DFT results

Task: estimate the HSE06 result for tetragonal CrIr (space group P4/mmm, #123).
Answer: calculated bandgap 0.0 eV

Task: estimate the HSE06 result for trigonal MgYAl4 (space group P-3m1, #164).
Answer: calculated bandgap 0.0 eV

Q: What does BLYP give for cubic Rb2PdAuF6 (space group Fm-3m, #225)?
A: The calculated bandgap is 0.0 eV.

Q: What does HSE06 give for BaMg2Cu2 (space group I4/mmm)?
A: The calculated bandgap is 0.0 eV.

Q: What does PBEsol+D3(BJ) give for monoclinic ZnPb2Br5Cl (space group Cm, #8)?
A: The calculated bandgap is 2.9 eV.

Task: estimate the r²SCAN0 result for delafossite ScCuO2 (space group R-3m).
Answer: calculated bandgap 4.6 eV
Measurements on it find an optical gap of 3.88 eV (3-layer polytype, powder, UV-vis absorption spectra).

Task: estimate the B3PW91 result for trigonal Al3NP2 (space group P3m1, #156).
Answer: calculated bandgap 1.3 eV

Q: What does GW (G0W0 from HSE06) give for monoclinic Rb4HCl2Br (space group P2/m, #10) (+1% uniaxial strain parallel to [100])?
A: The calculated bandgap is 6.3 eV.

Task: estimate the evGW@r²SCAN result for tetragonal CdIn2SiN4 (space group I-42m, #121) (external pressure of 15 GPa).
Answer: calculated bandgap 2.1 eV

Q: What does r2SCAN give for monoclinic Sr2ZnCdO2Se2 (space group Cm, #8)?
A: The calculated bandgap is 2.2 eV.

Q: What does LDA give for orthorhombic PdPt5Ag2 (space group Immm, #71) (+1.6% uniaxial strain parallel to [001])?
A: The calculated bandgap is 0.0 eV.

Task: estimate the HSE06 result for tetragonal Hf3ZrC2N2 (space group P4/mmm, #123).
Answer: calculated bandgap 0.0 eV

Task: estimate the PBEsol result for monoclinic Cu2CdSnSeS3 (space group Cm, #8) (remark: doubtful: the gap is so narrow that the bands may be crossed or inverted).
Answer: calculated bandgap 0.0 eV

Task: estimate the HSE06 result for tetragonal MoIr2Cu (space group I4/mmm, #139).
Answer: calculated bandgap 0.0 eV

Task: estimate the HISS result for tetragonal Zr2AgSi (space group P4/mmm, #123) (at the lattice parameters of Zr2AgAl).
Answer: calculated bandgap 0.0 eV

Q: What does HSE06 give for tetragonal Hf2SnBi3 (space group P-4m2, #115)?
A: The calculated bandgap is 0.0 eV.

Q: What does TASK give for trigonal CrGa2O4 (space group P-3m1, #164)?
A: The calculated bandgap is 0.0 eV.

Q: What does HSE06 give for trigonal VTiSi2C4 (space group P3m1, #156) (at the lattice parameters of WTiSi2C4)?
A: The calculated bandgap is 0.0 eV.

Q: What does SOGGA give for tetragonal AgHg2ScSe4 (space group I-42m, #121)?
A: The calculated bandgap is 0.6 eV.

Q: What does HSE06 give for K2MgTe2 (space group Ibam) (on the lattice of K2CdTe2)?
A: The calculated bandgap is 3.1 eV.

Q: What does PBEsol give for BaCaW2O8 (space group I-4m2)?
A: The calculated bandgap is 4.4 eV.

Task: estimate the PBEsol+D3 result for tetragonal LiIn2AsTe2 (space group I-4m2, #119).
Answer: calculated bandgap 0.6 eV

Q: What does M06 give for tetragonal ScAgCr2O8 (space group I-4m2, #119) (external pressure of 7.5 GPa)?
A: The calculated bandgap is 2.5 eV.

Q: What does PBEsol+DMFT give for SrBaTi2N4 (space group P4mm)?
A: The calculated bandgap is 1.6 eV.